Calculated properties

ScZr3N5 (Cm) / r2SCAN / heat of formation: -1.88 eV atom⁻¹
K5(CN2)2Br (I4/mmm) / derived from HSE06, and from the study of self-trapping (r²SCAN+rVV10, with the carrier's self-interaction removed), with any spin-orbit correction / theoretical band gap (including any spin-orbit correction) minus the self-trapped hole level depth: 2.65 eV
FeIrGaGe (F-43m) / r2SCAN / atomic volume: 13.6 Å³ per atom
ScRhB2 (Pnma) / r2SCAN / mass density: 6.24 g/cm3 / energy above the convex hull of competing phases: 1 meV atom⁻¹ / cohesive energy of the solid: 6.29 eV atom⁻¹ / DOS(E_F): 0.10 per eV per atom
Te3Y2 (Ia-3) / r²SCAN+rVV10 / atomic volume: 35.6 Å³ per atom
Al2InSb3 (Cc), H interstitial / r²SCAN+rVV10, against HSE06's band edges / ionisation energy of the defect's deepest level with respect to the closer band edge: 0.53 eV / donor CTL below the CB minimum: 1.09 eV / acceptor ionisation energy (E_A − E_V): 0.53 eV / formation energy of H_i⁺ at the VBM: 1.40 eV
C2In2Mo2Ti (P63/mmc) / PBEsol / atomic volume: 14.2 Å³ per atom
GeN3Sc3 (Cm), (001) surface / r2SCAN / surface energy γ: 0.21 J/m^2
Ta2NbW6Os (P4/mmm), (110) surface / r2SCAN / surface energy γ: 3.20 J/m^2
SrSi7P10 (P1) / r2SCAN / magnetic moment: 0.00 μB per atom
ZrRhSb (Pnma), compare: structure / LDA against the same structure relaxed again / total energy in the local density approximation minus that of the lower structure in the attempt's report: 171 meV atom⁻¹
F4NaTl (P3) / HSE06 / theoretical band gap E_g: 4.29 eV
CSi (Pbam) / r2SCAN / atomic volume: 10.5 Å³ per atom [experiment: CSi (51-layer polytype, R3m): volume 10.34 Å³/atom (diffraction)]
C2Cu2Ta3 (R-3m) / r2SCAN / mass density: 12.79 g/cm3 / cohesive energy of the solid: 7.02 eV atom⁻¹ / DOS(E_F): 0.464 per eV per atom
ThGeO (Cmcm) / r2SCAN / heat of formation: -2.44 eV atom⁻¹
Ge4IrNi3 (Pm), (011) surface, sites: 1 / RPA, on RPBE's structures / RPA adsorption energy of H: -0.20 eV